Simulation summary

Q: What does DFT (PBEsol) give for TaCsSBr₄ (C2)?
A: The static ε_r is 7.

Task: estimate the DFT-LDA result for ordered Sn₀.₂₅Ge₀.₇₅ (Pmm2) (remark: doubtful: it includes the strain energy of another functional's geometry).
Answer: ΔE_f 0.1 eV/atom

Task: estimate the HSE06+SOC result for ordered In₀.₈Al₀.₂Sb (I4̄).
Answer: computed largest gap near E_F 0.478 eV and computed energy gap between occupied and unoccupied states 0.478 eV

Q: What does MACE-MPA-0 (machine-learned potential) give for the (101̄1) face of Al₂LaC₂ (P3̄m1) (5.5 Å thick)?
A: The E_surf is 0.9 J/m².

Task: estimate the DFT (PBEsol) result for the (110) face of IrRuMnGe (F4̄3m) (6.3 Å thick).
Answer: net spin moment 0.8 μB/atom

Task: estimate the r2SCAN+D4 result for Ca2B2SiO7 (P-421m).
Answer: computed lowest direct bandgap 6.826 eV

Task: estimate the SCAN+rVV10 result for a neutral Zn vacancy (site 3 of 3) in Mg3Cd2Zn3O8 (Cm) (32-atom cell).
Answer: cell spin magnetic moment 2 μB and maximum local spin moment 0.542 μB

Task: estimate the r2SCAN meta-GGA result for a neutral C vacancy (next to 6 Ti) in Al₂WTi₃C₂ (P3m1) (32-atom host supercell).
Answer: mean outward NN displacement Δr around the defect 0.066 Å and largest host-atom relaxation distance 0.066 Å

Task: estimate the HSE12 result for the (100) face of ordered Na₀.₈Li₀.₂I (Immm) (6.7 Å thick).
Answer: computed energy band gap 4.2 eV

Q: What does DFT (PBEsol) give for NiCo₃Fe₃ (R3m)?
A: The lowest optical phonon frequency at Γ (imaginary shown as negative) is 33.08 cm^-1.

Q: What does HISS give for the (100) face of PtZr₂Ge₂ (P4/mbm) (9.8 Å thick)?
A: The DOS within ~0.2 eV of E_F is 0.369 states/eV per atom.

Q: What does r2SCAN meta-GGA give for an Ag substitutional on Cu in Cu₂PdSc₈ (C2/m) (25% Ag substitution)?
A: The unit-cell edge length a is 16.03 Å, the length of lattice vector b is 4.772 Å, the lattice parameter c is 6.368 Å, the avg. dopant–NN distance (9 neighbors) is 2.925 Å and the volumetric strain based on volume per atom is 1.619 %.

Task: estimate the optB88-vdW result for the (010) face of Ge₅Si (P2₁/m) (slab thickness 8.0 Å, H-passivated).
Answer: conduction band minimum below the vacuum level 3.0 eV

Q: What does OFR2 give for a Ta substitutional on vanadium (10-fold site) in NiV (Pnma) (site fraction 1/16)?
A: The DOS within ~0.4 eV of E_F is 1.007 states/eV per atom.

Task: estimate the DFT (PBEsol) result for the (101̄0) face of CoIr₅ (P6̄2m) (12.1 Å thick) (remark: not the ground state).
Answer: work function 5.1 eV

Q: What does HSE06 hybrid DFT give for the (110) face of Al₄CoIr₅ (P4/mmm) (6.3 Å thick) (remark: doubtful: it includes the strain energy of another functional's geometry)?
A: The E_surf is 2.5 J/m².

Task: estimate the DFT (PBEsol) result for NbNO (C2/m) (remark: doubtful).
Answer: electron effective mass 1.47 m₀

Q: What does HSE06 hybrid DFT give for Hg substituting for Ga in RuCoGaGe (F-43m) (1 in 8)?
A: The substitution energy is 2.3 eV.

Task: estimate the HSE06 hybrid DFT result for a neutral Ti-on-In antisite in InPdTiZr (P4mm) (32-atom host supercell).
Answer: DOS within ~0.4 eV of E_F 0.806 states/eV per atom

Q: What does DFT (PBEsol) give for the (110) face of In₈Se (I4/mmm) (16.0 Å thick)?
A: The E_surf is 0.4 J/m².

Task: estimate the DFT-LDA result for a neutral Ni-on-Ca antisite in NiCaSi₃ (I4mm) (25-atom host supercell).
Answer: DOS within ~0.4 eV of E_F 0.337 states/eV per atom

Q: What does r2SCAN meta-GGA give for the (11-20) surface of Pb4SnS5 (R-3m) (6.2 Å film)?
A: The computed energy band gap is 0.5 eV.
In the lab, bulk Pb0.8Sn0.2S (alloy, Pnma) shows a band gap of 1.22 eV (295 K, diffuse reflectance).

Q: What does MS1 give for Rh substituting for Zr in Zr2Si (I4/mcm) (1 in 16) (remark: doubtful: it includes the strain energy of another functional's geometry)?
A: The substitution energy is 0.8 eV.

Q: What does HSE06 hybrid DFT give for the (010) surface of SrYCuSe3 (P21/m) (8.1 Å film)?
A: The computed energy band gap is 2.7 eV.

Q: What does WC give for a (112̄0)-oriented film of CrMgRbBr₆ (ca. 10 Å thick, outermost bromine exchanged for iodine)?
A: The computed energy band gap is 0.6 eV.

Task: estimate the WC result for ordered In₀.₅Ga₀.₅AlBP₃ (P1) (remark: doubtful: it includes the strain energy of another functional's geometry).
Answer: excess enthalpy over a mechanical mixture of Cm InAlBP₃ and Cm GaAlBP₃ 5.430 meV per atom

Task: estimate the HSE06+D3(BJ) result for an In substitutional on Si in SiSSe (Cmmm) (site fraction 1/8).
Answer: computed largest gap near E_F 2.182 eV and computed energy gap between occupied and unoccupied states 0.000 eV

Task: estimate the r2SCAN meta-GGA result for a Pd substitutional on Ni in NiIrFeNb (Pmmm) (site fraction 1/8).
Answer: unit-cell edge length a 3.777 Å, length of lattice vector b 3.786 Å, lattice parameter c 3.789 Å, avg. dopant–NN distance (12 neighbors) 2.715 Å and volumetric strain based on volume per atom 1.122 %

Q: What does r2SCAN meta-GGA give for ordered Sn₀.₁₂₅Ge₀.₆₂₅Si₀.₂₅ (I4̄)?
A: The ΔE_f is 0.0 eV/atom.

Q: What does DFT (PBEsol) give for FeCrNbTa (P4mm)?
A: The B_0 is 234 GPa.

Q: What does r2SCAN+SOC give for ThNa₂As₂ (P3̄m1) (remark: doubtful)?
A: The harmonic mean of the directional hole effective masses is 0.492 m₀.

Task: estimate the r2SCAN meta-GGA result for a Ni substitutional on Pd (9-fold site) in Ga₆Pd₄Ca (P6̄m2) (site fraction 1/12).
Answer: DOS within ~0.4 eV of E_F 0.336 states/eV per atom